Crystal; Symmetry; Case; Functional; Remark; Result; observed
ScZrGa; P4/nmm; -; optB86b-vdW; -; formation energy from the elements -0.4 eV atom⁻¹; -
γ-Ge3N4; Fd-3m, cubic; uniaxial [111] strain of +1.5%; DFT (r2SCAN); without LO-TO splitting; highest phonon wavenumber at q = 0 (without LO–TO splitting) 839 cm^-1; unstrained Ge3N4 (Fd-3m): highest zone-centre phonon 856 cm⁻¹ (powder, Raman spectroscopy)
CaPd2As4; I4/mmm; -; DFT (r2SCAN); -; mean atomic volume 23 Å^3/atom; -
CaPbCdO2ICl; Cm; -; hybrid DFT (HSE06); -; calculated band-gap energy 3.9 eV; -
Fr2K2OBr2; I4/mmm, tetragonal; cell parameters taken from Fr2K2OI2; hybrid DFT (HSE06); -; calculated min. direct gap 2.137 eV; -
Lu2Ni2GeSi; P-6m2; on the lattice of La2Ni2GeSi; DFT (PBEsol); doubtful; phonon contribution to the c-axis resistivity at room temperature 129.5 μΩ·cm; -
Hf2Zr2CN3; Pmmm, orthorhombic; -; PET-MAD-S 1.6 (machine-learned potential); without LO-TO splitting; highest phonon wavenumber at q = 0 (without LO–TO splitting) 568 cm^-1; -
W; Im-3m, cubic; uniaxial [110] strain of +2.25%, laterally clamped; DFT (PBEsol); -; "electron-phonon mass enhancement parameter λ 0.304; electron mean free path (EMFP) at room temperature 16.29 nm"; unstrained W (bcc, Im-3m): electron–phonon coupling constant 0.25
Ga3AlP2As2; P3m1; -; OFR2; -; formation energy from the elements -0.5 eV atom⁻¹; -
Zr2PbGeS6Se2; Cm, monoclinic; at p = 3 GPa; r2SCAN+D3(BJ); -; lowest ω_opt(Γ) (< 0 if imaginary) 39.10 cm^-1; -
PbRuTeO6; P312, trigonal; at p = 10 GPa; CAM-B3LYP; -; mean atomic volume 13 Å^3/atom; -
beta-cristobalite SiO2; I-42d, tetragonal; shear strain of +2.4% between the [110] and [001] directions; DFT (r2SCAN); -; calculated min. direct gap 6.506 eV; unstrained SiO2 (P42/mnm): optical gap 8.75 eV (single crystal, 290 K, optical absorption threshold)
Ca2PI; P-3m1; -; DFT (PBEsol); -; electron band mass 0.60 m_0; -
La6Zr3O2; I4/mmm, tetragonal; -; MACE-MPA-0 (machine-learned potential); -; formation energy from the elements -0.7 eV atom⁻¹; -
In4NAs3; Amm2; -; HSE03; -; calculated band-gap energy 0.0 eV; -
Sc2MoAl2Ga; C2/m, monoclinic; shear strain of +5.4% between the [010] and [100] directions; WC; -; density of electronic states g(E) within roughly 0.2 eV on either side of the Fermi level 0.776 states/eV per atom; -
PdCu2Sn4; R-3m; -; DFT (PBEsol); without LO-TO splitting; highest phonon wavenumber at q = 0 (without LO–TO splitting) 198 cm^-1; -
MgNi; P4/mmm, tetragonal; -; DFT (PBEsol); -; "density of electronic states g(E) within roughly 0.2 eV on either side of the Fermi level 0.397 states/eV per atom; average electron speed at the Fermi level 5.662 10⁵ m/s"; -
Ca3AgSn2; P4/mmm, tetragonal; -; BEEF-vdW; -; formation energy from the elements -0.5 eV atom⁻¹; -
Ti4ZrN4; I4/m, tetragonal; -4.5% equibiaxial strain in (001); DFT (r2SCAN); -; "energy relative to the unstrained structure 73.70 meV/atom; direction-averaged in-plane stress σip (positive for tension) -25.16 GPa"; -
Tl2PdCl3Br; Amm2, orthorhombic; uniaxial [001] strain of -1.6%; DFT (r2SCAN); -; mean atomic volume 32 Å^3/atom; -
NaInO2; P63/mmc, hexagonal; cell parameters taken from NaYO2; DFT (r2SCAN); without LO-TO splitting; highest phonon wavenumber at q = 0 (without LO–TO splitting) 467 cm^-1; -
AgAu2Cu2; C2/m, monoclinic; -; rev-vdW-DF2; doubtful: it includes the strain energy of another functional's geometry; mixing energy relative to Au3Cu2 and Ag3Cu2 in the C2/m structure -25.70 meV/atom; -
In2Ga3N5; I-4m2; -; PET-OMat-S+D3(BJ) (machine-learned potential); without LO-TO splitting; highest phonon wavenumber at q = 0 (without LO–TO splitting) 647 cm^-1; -